DFT results

Q: What does r²SCAN+rVV10 give for CaSrLi2H6 in P4/mmm?
A: The ΔE_f is -0.60 eV/atom.

Q: What does PBE give for Tl2Sr in P63/mmc?
A: The cell volume per atom is 33.0 Å³ per atom.
In experiments on it, the volume is 30.53 Å³/atom (diffraction).

Q: What does r²SCAN give for LaCsSe2 in R-3m?
A: The ΔE_f is -2.09 eV/atom.

Task: estimate the HSE06 result for YAs in F-43m.
Answer: net spin moment 0.00 μ_B/atom